| Crystal | Symmetry | Case | measured | Method | Remark | Result |
|---|---|---|---|---|---|---|
| YNi4Al8 | I4/mmm | - | - | PBEsol | - | electronic DOS in a window of about ±0.4 eV centered on the Fermi energy 0.365 states/eV per atom |
| bcc Nb | - | - | - | optB88-vdW | - | electronic DOS in a window of about ±0.2 eV centered on the Fermi energy 1.593 states/eV per atom; mean Fermi velocity ⟨vF⟩ 5.379 10⁵ m/s |
| titanium chloride (TiCl₄) | P2/c | cell parameters taken from HfCl₄ | - | r2SCAN | - | calculated bandgap 2.68 eV |
| FePSe3 | R-3 | at 1.5 GPa | FePSe3 (rhombohedral, R-3) at ambient pressure: optical gap 1.3 eV | r2SCAN+rVV10 | doubtful | calculated bandgap 0.00 eV |
| Ga₂Al₂SiO₈ | C2/m | - | - | rSCAN | - | calculated bandgap 3.78 eV |
| SnPbSSe | R3m | under biaxial strain of -1% in the (0001) plane | - | PET-MAD-S 1.6 (machine-learned potential) | - | strain energy 1.162 meV/atom; mean in-plane stress σ∥ (positive = tensile) -0.679 GPa |
| indium aluminum oxide (InAlO₃) | C2/m | - | - | PBE | - | me* 0.24 m_e |
| Al4TeSeS2 | P3m1 | - | - | rVV10 | - | lowest Γ-point phonon frequency excluding acoustic modes (imaginary reported as negative) 22.64 1/cm |
| CrZrCN | R3m | -1.5% biaxial strain in the (0001) plane, other dimensions held | - | LDA | not the ground state | electronic DOS in a window of about ±0.2 eV centered on the Fermi energy 0.693 states/eV per atom; mean Fermi velocity ⟨vF⟩ 2.595 10⁵ m/s; spin polarization ratio near the Fermi energy 50.73 %; largest on-site spin moment 1.776 μ_B |
| Ta₄CoAl₇ intermetallic | Imm2 | - | - | MACE-MPA-0 (machine-learned potential) | - | volume per atom 15.6 A^3/atom |
| InTlClBr | P4mm | uniaxially strained by +2% along [001] | - | PBEsol | - | calculated bandgap 1.73 eV |
| Li6SiWS8 | P-42m | - | - | PBEsol | doubtful: the gap is so narrow that the bands may be crossed or inverted | calculated direct gap Eg,dir 0.487 eV |
| strontium hafnium ruthenium oxide (Sr₂HfRuO₆) | C2/m | under biaxial strain of +0.5% in the (100) plane | - | PBEsol | - | a 9.747 Å; unit-cell edge length b 5.654 Å; lattice constant c 5.701 Å; density ρ 7.161 g/cc; mean NN distance 2.101 Å; smallest first-neighbour distance of oxygen 1.969 Å |
| titanium niobium nitride (Ti₂NbN₃) | C2/m | C2/m-ordered, unlike-pair fraction 50% | - | SevenNet-0 (machine-learned potential) | - | formation energy -1.51 eV atom⁻¹ |
| cesium iodide (CsI) | Pm-3m | cell parameters taken from CsBr | unstrained CsI (Pm-3m): band gap 6.4 eV (host lattice of activated phosphor) | PBE | - | calculated bandgap 3.98 eV |
| aluminum indium nitride (AlIn₂N₃) | P-3m1 | - | - | GW (G0W0 from PBEsol) | - | calculated bandgap 1.59 eV |
| titanium aluminum silicide (Ti₄AlSi₃) | Pm | - | - | r2SCAN | - | smallest first-neighbour distance of silicon 2.407 Å; longest Si–X distance (X = first-shell neighbor) 2.812 Å |
| Hf₃S₅Te | - | nanosheet | - | PBE | - | calculated bandgap 0.93 eV |
| ordered Ge₀.₃Si₀.₇ | R3m | - | - | HSE06 | - | calculated direct gap Eg,dir 1.838 eV |
| Au₂In intermetallic | P6₃/mmc | - | - | MACE-MPA-0 (machine-learned potential) | - | formation energy -0.11 eV atom⁻¹ |
| PbHfLaNaO₆ | F-43m | - | - | PBE | - | calculated bandgap 2.49 eV |
| Zn2ZrGeO6 | R3 | - | - | PBEsol | - | harmonic mean of the directional hole effective masses 3.506 m_e |
| TiAl2 | Cmmm | - | volume 16.09 Å³/atom (diffraction) | PBEsol | - | volume per atom 15.6 A^3/atom |
| copper oxide (CuO) | P4₂/mmc | - | CuO (monoclinic, C2/c): formation enthalpy -157.3 kJ/mol | PBEsol | doubtful | formation energy -0.58 eV atom⁻¹ |
| Ga₂PN | P-4m2 | - | - | HSE06+D3(BJ)-ATM | - | calculated bandgap 0.31 eV |
| Ba2ZrNbO6 | P4/mmm | - | - | PBEsol | - | density ρ 6.553 g/cc; mean NN distance 2.218 Å; a 4.124 Å; lattice constant c 8.267 Å; average Zr-site bond length (6 nearest neighbors) 2.080 Å |
| lanthanum bismuth aluminum oxide (LaBiAl₂O₆) | P4/nbm | - | - | r2SCAN | doubtful: it includes the strain energy of another functional's geometry | formation energy -2.92 eV atom⁻¹ |
| ordered InAs₀.₂₅Sb₀.₇₅ | Amm2 | - | - | PBE+D3(BJ) | - | formation energy -0.08 eV atom⁻¹ |
| ordered Sn₀.₅Ge₀.₅O₂ | Pmn2₁ | - | - | PBEsol | - | harmonic mean of the directional hole effective masses 1.428 m_e |
| fcc Cu | - | - | - | PBEsol | - | total density of states (TDOS) at EF 0.299 states/eV per atom; mean Fermi velocity ⟨vF⟩ 10.89 10⁵ m/s |
| NaZnHCl2 | Pmmm | at 15 GPa | - | PBEsol | - | me* 0.69 m_e |
| strontium tin hafnium oxide (SrSnHf₂O₆) | P4/mmm | - | - | SevenNet-l3i5 (machine-learned potential) | without LO-TO splitting | maximum zone-center phonon frequency (no LO-TO splitting) 729 1/cm |